Simulation summary

compound & symmetry & case & theory & result & expt. \\
\hline
Au$_{4}$Cu$_{5}$Ge$_{4}$Rb & I4/mcm, no. 140 & - & GGA-PBEsol & volume 16.5 Å³ per atom & - \\
BaAl4O7 & Pnma & - & r²SCAN & bulk modulus 39 GPa & - \\
Cu$_{27}$Pb$_{2}$Sb$_{4}$Sn$_{24}$ & C2/m, no. 12 & (010)-oriented surface, slab: large & r²SCAN & adsorption energy of H by r2SCAN -0.32 eV & - \\
MnNi$_{3}$ & I4/mmm, no. 139 & - & r²SCAN & density 8.54 g/cm³; energy above competing phases 71 meV/atom; cohesive energy 4.43 eV/atom; states at Fermi level 0.91 per eV per atom & - \\
Al$_{3}$Te$_{6}$Y & P2/m, no. 10 & - & r2SCAN+rVV10 & formation energy -0.72 eV per atom & - \\
S$_{2}$TaTe$_{2}$W & R$\bar{3}$m, no. 166 & (0001)-oriented surface & optB86b-vdW & work function 6.13 eV & - \\
Aurivillius-phase BaBi$_{4}$O$_{15}$Ti$_{4}$ & Cmc2$_{1}$, no. 36 & - & r²SCAN & bulk modulus 79 GPa & - \\
Cs$_{8}$O$_{9}$RaTi$_{2}$ & P1, no. 1 & - & HSE & calculated least direct gap 2.96 eV & - \\
As$_{2}$CsNaSi & C2/m, no. 12 & - & r2SCAN+rVV10 & formation energy -0.52 eV per atom & - \\
BiLiO$_{3}$ & Pnna, no. 52 & - & HSE & calculated least direct gap 2.45 eV; calculated band gap with spin-orbit coupling 2.49 eV; density 7.24 g/cm³ & BiLiO3 (Pccn): optical gap = 1.8 eV (diffuse reflectance), band gap = 1.63 eV \\
Mg$_{3}$Pt & P6$_{3}$cm, no. 185 & - & r²SCAN & volume 18.8 Å³ per atom & Mg3Pt (P63/mmc): volume = 18.87 Å³/atom (diffraction) \\
AlIrSi & Cmce, no. 64 & - & r²SCAN & net magnetic moment 0.00 μB per atom & - \\
Al$_{4}$Fe$_{3}$Mn & P4/mmm, no. 123 & (104)-oriented surface & r²SCAN & work function 4.61 eV & - \\
Ba$_{3}$SnTe$_{4}$ & R3m, no. 160 & - & HSE & net magnetic moment 0.00 μB per atom & - \\
MoN$_{3}$W$_{2}$ & P4/mmm, no. 123 & - & r²SCAN & net magnetic moment 0.00 μB per atom & - \\
Be$_{5}$Hf$_{3}$Mn & P$\bar{6}$2m, no. 189 & - & r²SCAN & shear modulus 74 GPa; Young's modulus 185 GPa & - \\